Calculated properties

Task: estimate the WC result for Sn₂Si₄C₃Ge₃ in P3m1.
Answer: computed electronic band gap 0.0 eV

Q: What does GW (G0W0@PBE) give for fluorite cadmium fluoride?
A: The computed electronic band gap is 5.3 eV.
As measured, CdF2 (Fm-3m) has a band gap of 8.0 eV (approximate value).

Q: What does DFT-LDA give for InScSi₂O₇ in C2 ((001) biaxial strain, ε = -2%)?
A: The computed electronic band gap is 3.6 eV.

Q: What does LDA (VWN) give for Co₄MoTi in F4̄3m?
A: The computed electronic band gap is 0.0 eV.

Task: estimate the AM05+SOC result for ThSn3 in Pm-3m (on the lattice of ThRh3).
Answer: computed electronic band gap 0.0 eV
Experimentally, unstrained ThSn3 (L1_2, Pm-3m) has a band gap of 0 eV (a metal, no gap).

Task: estimate the HSE06@PBE result for SnZrSr₂O₆ in Amm2.
Answer: computed electronic band gap 5.5 eV

Task: estimate the DFT (PBEsol) result for AlGaO₃ in R3̄ ((0001) biaxial strain, ε = -1.5%).
Answer: computed electronic band gap 3.9 eV
Measurements on AlGaO3 (alloy, R-3c) find a band gap of 6.45 eV (film, XPS energy-loss onset).

Q: What does PBE+D3(BJ) give for a sheet of Bi6SSe2Te6?
A: The computed electronic band gap is 1.1 eV.

Task: estimate the PBE0@PBE result for WO2Cl2 in Pmc21 (-3% uniaxial strain along [100]).
Answer: computed electronic band gap 4.0 eV
Experimentally, unstrained WO2Cl2 (Cc) has a band gap of 2.8 eV (UV-vis diffuse reflectance).

Q: What does DFT (PBEsol) give for Ni₃Pt₂RuSi₃ in Amm2?
A: The computed electronic band gap is 0.0 eV.

Q: What does B3LYP give for B₂NP in R3m ((0001) biaxial strain, ε = -2%)?
A: The computed electronic band gap is 1.5 eV.

Task: estimate the DFT (PBE) result for Ga₄Fe₆Li in R3̄m (-4.5% biaxial strain in (0001), no Poisson relaxation).
Answer: computed electronic band gap 0.0 eV